DFT results

Within PET-OMAD-S (machine-learned potential), cubic Laves phase YRh$_2$ is found to have a longitudinal speed of sound in a polycrystal of 5.162 km/s, a transverse speed of sound in a polycrystal of 2.682 km/s and an elastic Debye temperature of 346.5 K.
NaCl-type magnesium selenide was studied in PET-OMat-S+D3(BJ) (machine-learned potential), where its longitudinal speed of sound in a polycrystal equals 5.447 km/s, its transverse speed of sound in a polycrystal equals 3.289 km/s and its elastic Debye temperature equals 399.2 K.
Within DFT (PBEsol), TiSiRu$_2$ in P4/mmm, #123 is found to have a longitudinal speed of sound in a polycrystal of 7.123 km/s, a transverse speed of sound in a polycrystal of 3.956 km/s and an elastic Debye temperature of 556.8 K.
Within PET-OMAD-S (machine-learned potential), Heusler LuPd$_2$Pb in Fm-3m, #225 is found to have a longitudinal speed of sound in a polycrystal of 3.254 km/s, a transverse speed of sound in a polycrystal of 1.360 km/s and an elastic Debye temperature of 171.7 K.
Experiment gives BP (F-43m) a Debye temperature of 985 K. Within DFT (PBE), zinc-blende boron phosphide in F-43m, #216 is found to have a longitudinal speed of sound in a polycrystal of 11.32 km/s, a transverse speed of sound in a polycrystal of 7.419 km/s and an elastic Debye temperature of 1065 K.
In the lab, HgTe (F-43m) at ambient pressure shows a longitudinal speed of sound of 2.76 km/s (298 K) and a Debye temperature of 141 K (from elastic constants, from ultrasonic elastic constants). cubic mercury telluride in F-43m, #216 (at 4 GPa) was studied in DFT (PBEsol), where its longitudinal speed of sound in a polycrystal equals 3.038 km/s, its transverse speed of sound in a polycrystal equals 1.178 km/s and its elastic Debye temperature equals 125.0 K.
In experiments on ZrNiSn (F-43m), the Debye temperature is 398 K (from elastic constants, speeds of sound). half-Heusler zirconium nickel tin was studied in PET-OMAD-S (machine-learned potential), where its longitudinal speed of sound in a polycrystal equals 5.228 km/s, its transverse speed of sound in a polycrystal equals 2.954 km/s and its elastic Debye temperature equals 369.0 K.
Within DFT-LDA, Al4AsP3 in P-43m is found to have a longitudinal speed of sound in a polycrystal of 7.285 km/s, a transverse speed of sound in a polycrystal of 4.064 km/s and an elastic Debye temperature of 491.4 K.
Rb2NaInF6 in Fm-3m was studied in PET-OMAD-S (machine-learned potential), where its longitudinal speed of sound in a polycrystal equals 4.011 km/s, its transverse speed of sound in a polycrystal equals 2.274 km/s and its elastic Debye temperature equals 295.9 K.
When AlAs (F-43m) is measured, the longitudinal speed of sound is 5.7 km/s (approximate, derived from GaAs/AlAs superlattice line frequencies with elastic model, along growth axis, Raman folded acoustic phonons) and the Debye temperature is 400 K (sphalerite). Within DFT (PBEsol), aluminum arsenide is found to have a longitudinal speed of sound in a polycrystal of 5.817 km/s, a transverse speed of sound in a polycrystal of 3.268 km/s and an elastic Debye temperature of 381.1 K.
Within DFT (PBEsol), antifluorite Li2S in Fm-3m (-1.5% biaxial strain in the (110) plane) is found to have a longitudinal speed of sound in a polycrystal of 7.328 km/s, a transverse speed of sound in a polycrystal of 4.493 km/s and an elastic Debye temperature of 602.9 K.
Within DFT (PBEsol), ordered KBr$_{0.25}$Cl$_{0.75}$ in Pm-3m, #221 is found to have a longitudinal speed of sound in a polycrystal of 3.669 km/s, a transverse speed of sound in a polycrystal of 2.049 km/s and an elastic Debye temperature of 214.4 K.
Within PET-OMAD-S (machine-learned potential), L12 scandium trialuminide in Pm-3m, #221 is found to have a longitudinal speed of sound in a polycrystal of 7.310 km/s, a transverse speed of sound in a polycrystal of 4.476 km/s and an elastic Debye temperature of 573.7 K.
As measured, unstrained Sn (I41/amd) has a longitudinal speed of sound of 3.32 km/s (293 K, isotropic solid) and a transverse speed of sound of 1.67 km/s (298 K). As measured, unstrained Sn (gray, Fd-3m) has a Debye temperature of 210 K. alpha-tin in Fd-3m, #227 (-1% biaxial strain in the (001) plane) was studied in DFT (PBEsol), where its longitudinal speed of sound in a polycrystal equals 3.602 km/s, its transverse speed of sound in a polycrystal equals 1.971 km/s and its elastic Debye temperature equals 201.2 K.
Within DFT (PBEsol), Ga$_2$AlN$_3$ in P3m1, #156 (+2% biaxial strain in the (0001) plane) is found to have a longitudinal speed of sound in a polycrystal of 7.861 km/s, a transverse speed of sound in a polycrystal of 4.618 km/s and an elastic Debye temperature of 676.2 K.
Within DFT (PBEsol), AlBP$_2$ in P-4m2, #115 (+2% uniaxial strain along [100]) is found to have a longitudinal speed of sound in a polycrystal of 8.950 km/s, a transverse speed of sound in a polycrystal of 5.330 km/s and an elastic Debye temperature of 698.9 K.